Simulation summary

(11-20) GaAlNAs surface in R3m, 3.5-Å-thick slab | PET-OMAD-S (machine-learned potential) | surface energy: 0.28 J m⁻²
(110) ordered Rb0.5K0.5Br0.5I0.5 surface in P4/mmm, 7.1-Å-thick slab | PBE | computed electronic band gap: 4.06 eV
(111) α-iron surface, 10.5-Å-thick slab | PBE | electron work function: 4.03 eV [experiment: work function 4.81 eV ((111) face)]
wurtzite CdO in P63mc, (10-10) surface, 15.5 Å film | PBE+D2 | E_vac − E_VBM: 5.46 eV
A15 Ta3Sn, Zr substituting for Ta, substitution level 1/24 | PBE (remark: doubtful) | density of states within about 0.4 eV of the Fermi energy: 0.960 states/eV per atom
Cu2ZnSnS4 in I-42m, Ga substituting for Zn, 1 in 4 | PBE | lattice constant a: 5.505 angstrom | lattice constant c: 10.89 angstrom | relative variation of the volume per atom: 0.865 %
CoCuAl2 in P4/mmm, neutral Cu on the Co site, 32-atom host supercell | LDA | density of states within about 0.4 eV of the Fermi energy: 0.408 states/eV per atom | largest local magnetic moment (spin contribution): 0.004 μ_B
ordered ZnS0.8Se0.2 in Imm2 | PBE0@PBE | computed smallest valence-to-conduction band gap at the same k-point: 3.647 eV
In2GaS3, two-dimensional structure | PBE | formation energy: -0.57 eV per atom
WS2 (tungsten disulfide), Br substituting for S in a sheet, substitution level 1/24 | PBE | lattice constant a: 3.195 angstrom | distance between the outermost atomic planes: 3.457 angstrom | average bond length at the dopant site (3 nearest neighbors): 2.669 angstrom | relative change in area per atom: 0.559 %
CaO (calcium oxide), (001)-oriented film, ≈14 Å thick, Ca → Mg substitution at the outermost Ca sites | PBE | E_vac − E_VBM: 5.43 eV
In2Al4PAs5 in P3m1, Zn substituting for Al (next to 2 Al, 3 As and 3 P), substitution level 1/12 | PET-OMat-S (machine-learned potential) | substitution energy E_sub: 0.66 eV